Computed values

hexagonal NiMnP [P-62m, No. 189], under biaxial strain of +1.6% in the (0001) plane, other dimensions fixed / DFT-PBE / DOS within ~0.2 eV of E_F: 0.703 states/eV per atom / electron spin polarization in an energy window around E_F: -48.49 % / maximum local spin moment: 2.428 μ_B / strain energy E_s: 7.520 meV/atom / mean biaxial stress (tension positive): 6.167 GPa
monoclinic V2H (divanadium hydride) [C2/m, No. 12], under biaxial strain of +3% in the (001) plane / PET-OMAD-S (machine-learned potential) / strain energy E_s: 11.97 meV/atom / mean biaxial stress (tension positive): 6.954 GPa
zinc-blende SiGe, under biaxial strain of +1.5% in the (001) plane / GW (G₀W₀@PBE) / calculated minimum direct band gap: 2.003 eV
monoclinic SnNbS4 [P2/m, No. 10], at p = 1 GPa / PBE+D3(BJ) / mean atomic volume: 20.5 A^3/atom
GaInS2, freestanding sheet, both in-plane lattice constants changed by -1% / DFT-PBE / strain energy E_s: 2.028 meV/atom / avg. in-plane σ_2D (tension > 0): -0.892 N/m
tetragonal TiZr2Ba3O9 [P4/mmm, No. 123] / DFT-r2SCAN (remark: doubtful) / hole effective mass m_h* harmonically averaged over directions: 1.369 m_e
monoclinic HfSSe [P2/m, No. 10], under biaxial strain of -1.5% in the (100) plane / PBE+D3(BJ) / mean atomic volume: 22.4 A^3/atom
hexagonal Hf3P2S3 [P-62m, No. 189] / MACE-MPA-0 (machine-learned potential) / elastic stiffness c44: 4.95 GPa / Poisson's ratio (Voigt–Reuss–Hill average): 0.381
γ-titanium aluminide / DFT-r2SCAN / DOS within ~0.2 eV of E_F: 0.781 states/eV per atom / mean Fermi speed: 4.154 10⁵ m/s
orthorhombic ZnCdF4 [Cmmm, No. 65], ε_[100] = -3%, uniaxial / PET-OMAD-S+D3(BJ) (machine-learned potential) / mean atomic volume: 13.1 A^3/atom
trigonal Ge3Sb4 [P31c, No. 159] / MACE-MPA-0 (machine-learned potential) / incompressibility: 29 GPa
Ga2SeS, sheet / DFT-r2SCAN (remark: doubtful) / electron affinity: 3.49 eV
Cr [Im-3m] / DFT (LDA) (remark: doubtful) / elastic stiffness c44: 104.6 GPa / Poisson's ratio (Voigt–Reuss–Hill average): 0.309 / longitudinal acoustic velocity (polycrystalline average): 7.888 km/s / polycrystalline transverse sound velocity: 4.144 km/s / Debye temperature derived from elastic moduli: 623.9 K [expt.: C44 = 99 GPa (bcc, 298 K), Poisson's ratio = 0.207, longitudinal speed of sound = 6.608 km/s (293 K), transverse speed of sound = 4.005 km/s (polycrystal, 293 K), Debye temperature = 630 K (bcc)]
gamma-TaNO, under biaxial strain of +0.8% in the (001) plane / DFT-PBEsol / mean atomic volume: 13.6 A^3/atom [expt.: unstrained TaNO (C2/m): volume = 13.51 Å³/atom (diffraction)]
trigonal MoC (molybdenum monocarbide) [P3m1, No. 156], under biaxial strain of -1.5% in the (0001) plane / PET-OMat-S (machine-learned potential) / strain energy E_s: 10.07 meV/atom / mean biaxial stress (tension positive): -9.159 GPa
perovskite mercury titanate [R-3c, No. 167], ε_[1-100] = -2%, uniaxial / DFT-PBEsol / mean atomic volume: 11.3 A^3/atom
orthorhombic ZnMgO2 [Pmn2_1, No. 31], under biaxial strain of +0.8% in the (001) plane / DFT-PBE / longest Mg–neighbour distance in the first coordination sphere: 1.999 Å / relative change in the (001) interplanar spacing: -0.805 %
Mn2STe [Pm], +1.5% uniaxial strain along [100], other dimensions held / DFT-PBE / calculated band gap: 0.26 eV
tetragonal ZnIn2Se4 (zinc indium selenide) [I-4, No. 82] / DFT-r2SCAN / hole effective mass m_h* harmonically averaged over directions: 0.319 m_e
tetragonal Cu4PtPdCo2 [P4mm, No. 99], at p = 5 GPa / WC / calculated band gap: 0.00 eV
MoWS4, freestanding sheet / DFT-PBE / electron affinity: 4.10 eV
Ta2Rh [I4/mcm] / revTPSS (remark: doubtful: it includes the strain energy of another functional's geometry) / formation energy from the elements: -0.27 eV per atom
orthorhombic SnFeKO4 [Pnma, No. 62] / PBE+U / net magnetic moment μ: 0.00 μB/atom
MgZn4S5 [R3m] / DFT-PBE / calculated minimum direct band gap: 2.156 eV